First-principles data

Zn0.125Mg0.875GeP2 [#122], random-alloy phase / DFT (r2SCAN) / V/N 22 Å³ per atom
β-Ga2Se3 [Cc] / DFT (r2SCAN) / V/N 25 Å³ per atom; vs measured: volume = 24.56 Å³/atom (diffraction)
Sr4Hf0.714Ti2.286O10 [#139], random-alloy phase / DFT (r2SCAN) / V/N 13 Å³ per atom
Sr3Si0.375Ge0.625O [#62], random-alloy phase / r2SCAN+rVV10 / V/N 25 Å³ per atom
Mg0.5Cu0.5WO4 [#13], random-alloy phase / DFT (r2SCAN) / V/N 11 Å³ per atom
CdMn2Br6 [P-31m] / r2SCAN+U+rVV10 / V/N 28 Å³ per atom
AlSb0.745P0.255 [F-43m], random alloy / r2SCAN+rVV10 / V/N 27 Å³ per atom
In1 Li1 Mg2 Se4 [#31] / r2SCAN+rVV10 / V/N 26 Å³ per atom
Co2MnGe0.75Sn0.25 [#225], random-alloy phase / DFT (r2SCAN) / V/N 12 Å³ per atom
LuV0.75Ni0.25O3 [#62], random-alloy phase / r2SCAN+U / V/N 11 Å³ per atom
NbTaAs (Nb fraction 0.75) [#109], random-alloy phase / DFT (r2SCAN) / V/N 18 Å³ per atom
Zn0.933Cr0.067Te [#216], random-alloy phase / r2SCAN+rVV10 / V/N 28 Å³ per atom
BPAs (As fraction 0.754) [#216], random-alloy phase / DFT (r2SCAN) / V/N 13 Å³ per atom
Co2 F7 Tl3 [#5] / r2SCAN+U+rVV10 / V/N 15 Å³ per atom
H4 O12 S3 Sr1 [#2] / r2SCAN+rVV10 / V/N 12 Å³ per atom
C1 S1 Ti2 [#194] / DFT (r2SCAN) / V/N 12 Å³ per atom; vs measured: volume = 12.49 Å³/atom (diffraction)
Ag2 Cd1 Si1 Te4 [#121] / r2SCAN+rVV10 / V/N 31 Å³ per atom
Sc0.733Y0.267Si [#63], random-alloy phase / DFT (r2SCAN) / V/N 19 Å³ per atom
Pb0.733Y0.267Te [#225], random-alloy phase / r2SCAN+rVV10 (remark: The cell didn't keep the structure that is given, since its atoms moved up to 1.7 Å from their sites, so its values are those of a distorted form) / V/N 34 Å³ per atom
MgSeS (S fraction 0.111) [#216], random-alloy phase / r2SCAN+rVV10 / V/N 26 Å³ per atom
Ag1 In1 Mg2 Se4 [#121] / r2SCAN+rVV10 / V/N 27 Å³ per atom
Mo0.75Zr0.25S2 [#160], random-alloy phase / r2SCAN+rVV10 / V/N 19 Å³ per atom
At3 Sc1 [#12] / r2SCAN+rVV10 / V/N 41 Å³ per atom
2H-TaSe2 / r2SCAN+rVV10 / V/N 22 Å³ per atom; vs measured: volume = 21.58 Å³/atom (diffraction)
S3 Ti8 [#12] / DFT (r2SCAN) / V/N 15 Å³ per atom; vs measured: volume = 15.41 Å³/atom (diffraction)
HfV2O7 [Pa-3] / DFT (r2SCAN) / V/N 17 Å³ per atom; vs measured: volume = 16.77 Å³/atom (diffraction)
Bi1 O6 P1 Zn2 [#62] / DFT (r2SCAN) / V/N 12 Å³ per atom
Cu4 La3 O2 P4 [#139] / DFT (r2SCAN) / V/N 17 Å³ per atom
In0.9Sc0.1TaO4 [#13], random-alloy phase / DFT (r2SCAN) / V/N 12 Å³ per atom
Sr0.476Ba0.524TiO3 [#221], random-alloy phase / DFT (r2SCAN) (remark: The cell didn't keep the structure that is given, since the atoms of one kind of site moved 0.11 Å together, so its values are those of a distorted form) / V/N 12 Å³ per atom
Ba2Y0.5Tm0.5RuO6 [#225], random-alloy phase / DFT (r2SCAN) / V/N 14 Å³ per atom
C7H6N4Zn [#15] / r2SCAN+rVV10 / V/N 12 Å³ per atom; vs measured: volume = 12.12 Å³/atom (298 K, diffraction)